Calculated properties

Q: What does r2SCAN give for the (10-12) surface of Mo2Mn3Si in P63/mmc?
A: The workfunction is 3.90 eV.

Task: estimate the r2SCAN result for cubic Dy4CoCd in #216.
Answer: volumetric mass density 9.21 g cm⁻³, E_hull (compound itself excluded from the hull) -29 meV per atom and DOS at the Fermi level 0.71 per eV per atom

Q: What does the RPA on formation and cohesion (on r²SCAN's orbitals) give for 2H delafossite YCuO2?
A: The formation energy in the random phase approximation is -2.65 eV per atom and the RPA atomization energy per atom is 5.76 eV per atom.

Task: estimate the r²SCAN+U result for RbLiFe2Si4O12 in C2.
Answer: mean atomic volume 11.3 Å^3/atom

Task: estimate the r2SCAN result for trigonal ZrTi3C2 in #164.
Answer: bulk modulus K 133 GPa

Task: estimate the r²SCANh result for sulvanite Cu3VS4.
Answer: calculated E_g 1.86 eV
When it is measured, the band gap is 1.3 eV (infrared absorption edge).

Q: What does r2SCAN give for monoclinic Ba6Au3In in #11?
A: The shear modulus is 7 GPa and the Young's modulus E is 19 GPa.

Task: estimate the the RPA on formation and cohesion (on r²SCAN's orbitals) result for cubic Co2ZrAl in #225 (remark: from ferromagnetic hcp Co and hcp Zr).
Answer: formation energy in the random phase approximation -0.403 eV per atom

Q: What does r²SCAN+rVV10 give for cubic FeN (iron mononitride) in #216?
A: The formation enthalpy is -0.19 eV per atom.

Q: What does r2SCAN give for the (001) orthorhombic Ta5Mo6Fe surface in #71?
A: The surface energy is 2.78 J m-2.

Task: estimate the r²SCAN+rVV10 result for tetragonal Pb3SnTe4 in #123.
Answer: mean atomic volume 33.6 Å^3/atom

Q: What does r2SCAN give for HfMnAl in Amm2?
A: The volumetric mass density is 8.71 g cm⁻³, the E_hull (compound itself excluded from the hull) is 2 meV per atom, the energy of cohesion is 4.81 eV per atom and the DOS at the Fermi level is 0.61 per eV per atom.

Task: estimate the diffusion Monte Carlo on cohesion (with LDA's fixed nodes) result for orthorhombic MgB4 (magnesium tetraboride) in #62.
Answer: DMC cohesive energy 5.25 eV per atom

Q: What does r2SCAN give for cubic YZrFe4 in #216?
A: The mean atomic volume is 15.8 Å^3/atom.

Task: estimate the r²SCAN+U result for tetragonal Ba3V2O7 in #139.
Answer: volumetric mass density 6.17 g cm⁻³ and E_hull (compound itself excluded from the hull) 52 meV per atom

Q: What does r2SCAN give for the (331) cubic LiMgAs surface in #216?
A: The surface energy is 0.73 J m-2.